Simulation summary

crystal  symmetry  system  functional  remark  result  experiment
Kr (krypton)  P63/mmc  -  r2SCAN+D3(BJ)  without LO-TO splitting  maximum zone-center phonon frequency (no LO-TO splitting) 50 cm-1  -
Pb2FeNbO6  Fm-3m  +2.4% uniaxial strain along [110]  HSE06  not the ground state  theoretical band-gap energy 2.46 eV  unstrained PbFe0.5Nb0.5O3 (perovskite, Cm): band gap 2.55 eV (powder, UV-Vis spectroscopy)
ErZrBi  P4/nmm  -  r2SCAN  -  magnetic moment per atom 0.87 μB/atom  -
CrPd2O6  C2/m  spins alternating (110) planes  r2SCAN+rVV10  -  volumetric mass density 5.974 g/cm^3; mean nearest-neighbour distance 1.965 Å  -